3C-SiC
functional: DFT-LDA
elastic tensor component C33: 403 GPa
elastic tensor component C44: 252 GPa
elastic tensor component C66: 252 GPa
expt.: C44 = 256 GPa (β, single crystal, 298 K)

K2Sn2S5 (space group C2/c)
functional: HSE06, corrected for spin-orbit coupling
computed direct gap Eg^dir: 2.65 eV

Zr2Ag (space group I4/mmm)
functional: r²SCAN
cohesive energy (Ec): 4.85 eV atom⁻¹

klockmannite CuSe (space group P63/mmc)
functional: DFT-LDA
computed bandgap energy: 0.0 eV

VOCl (space group Pmmn), on the r2SCAN+U+rVV10 structure
functional: PBEsol with ACBN0's U's
computed bandgap energy: 0.9 eV
expt.: band gap = 2.0 eV (orthorhombic layered oxyhalide (FeOCl type), optical absorption)

vacancy-ordered double perovskite Rb2TeBr6
functional: optB88-vdW
mean atomic volume: 35 Å3/atom

AlSb (space group F-43m)
functional: PBE0
elastic tensor component C33: 88.1 GPa
elastic tensor component C44: 42.1 GPa
elastic tensor component C66: 42.1 GPa
expt.: C44 = 40.76 GPa (zinc blende, 300 K)

rocksalt RbF (space group Fm-3m)
functional: GGA-PBE
computed direct gap Eg^dir: 5.55 eV
expt.: band gap = 10.3 eV (rock salt, mostly low-temperature values)

KFeO2 (space group Pbca)
functional: GGA-PBEsol
computed bandgap energy: 1.6 eV

Co3Al2Si3O12 (space group Ia-3d)
functional: GGA-PBE
mean atomic volume: 10 Å3/atom
expt.: volume = 9.40 Å³/atom (diffraction)

KNb3O8 (space group Cmcm)
functional: vdW-DF3-opt2
computed direct gap Eg^dir: 2.71 eV

rock-salt VN (space group Fm-3m)
functional: optB86b-vdW
V spin moment: 0.00 Bohr magnetons